1. tetragonal Al2 Fe1 Mn1 (P4/mmm, #123), ISPIN = 1: r2SCAN volume 11.8 Å³/atom
2. monoclinic Bi2 Mg1 O4 (C2/m, #12): HSE06 calculated band gap 3.23 eV
3. trigonal Ga1 Sb1 Si1 (P-3m1, #164): r2SCAN+rVV10 formation energy 0.00 eV/atom
4. Ga2GeI8 (C2/m): r2SCAN+rVV10 binding energy of chains 155 meV/Å
5. WNCl3 (P-1): HSE06 calculated least direct gap 2.87 eV
6. orthorhombic Cd1 Na2 Te2 (Ibam, #72): r2SCAN calculated band gap 2.00 eV
7. rhombohedral Al7 Ca2 (R-3m, #166): LDA bulk modulus 66 GPa
8. Th4Pd15Zn (P4/mmm), (115) surface: PET-MAD, on structures that it relaxed and DFT didn't (remark: on (115), next to Pd) barrier to splitting adsorbed H2 by a learned potential, which relaxed the structures 0.04 eV, transition-state energy for splitting H2 by a learned potential, which relaxed the structures -0.21 eV, energy of H2's fragments side by side by a learned potential, which relaxed the structures -0.84 eV
9. trigonal O9 Ta2 Zn4 (P-3c1, #165), Se incorporated on the Ta sublattice (SeTa): the study of a defect (r2SCAN, against HSE06's band edges) defect's formation energy in mid-gap, under the growth that favours it 1.34 eV
10. orthorhombic Cd1 Se1 Te4 Zn4 (Imm2, #44), Ge incorporated on the Te sublattice (GeTe): r2SCAN+rVV10, against HSE06's band edges defect's donor level, below the conduction-band bottom 1.76 eV, defect's acceptor level, above the valence-band top 0.65 eV, defect's deepest level, from the nearer band edge 0.85 eV
11. trigonal K3 O6 Te2 Tl1 (P3, #143): r2SCAN+rVV10 formation energy -1.51 eV/atom
12. orthorhombic Al1 Na3 P2 (Ibam, #72): derived from HSE06, and from the study of doping limits (r2SCAN+rVV10, against HSE06's band edges) span between the two doping limits 1.89 eV
13. trigonal Na1 Nb6 Se2 Te6 (P-3, #147): r2SCAN+rVV10 volume 22.8 Å³/atom
14. orthorhombic In11 Mo12 O48 V1 (Cmmm, #65): HSE06 volume 11.8 Å³/atom
15. L12 YPd3, neutral Pd vacancy defect (VPd): r2SCAN with the RPA's correction energy of a vacancy of Pd with the RPA's correction 1.79 eV
16. Sr3Ga2 (C2/c): r2SCAN+rVV10 volume 32.0 Å³/atom
17. tetragonal PdS (121): r2SCAN ionization potential 5.78 eV
18. Sr3MnRuO7 (Cmcm): r2SCAN calculated band gap 0.00 eV
19. rhombohedral Mg3 Pd3 Zn2 (R3m, #160): r2SCAN+rVV10 (remark: 50% if the elements aren't told apart) share of the equilibrium shape on its main form of face 29 %
20. monoclinic Ba3 O6 Ru1 (P21/c, #14): r2SCAN shear modulus 19 GPa, Young's modulus 54 GPa
21. rock-salt SrTe (Fm-3m), anion: Te: r2SCAN energy of hydrolysis to H2Te 0.24 eV per H₂O
22. rhombohedral Bi2 Sr1 Te4 (R-3m, #166), neutral Te vacancy defect (VTe): r2SCAN+rVV10 change of the net moment by a vacancy 0.00 μB
23. SrYPd2 (P4/mmm): r2SCAN formation energy -0.75 eV/atom
24. tetragonal S1 Si1 Zr1 (P4/nmm, #129): r2SCAN bulk modulus 133 GPa [experiment: bulk modulus = 141 GPa (tetragonal PbFCl-type, high-pressure synchrotron XRD)]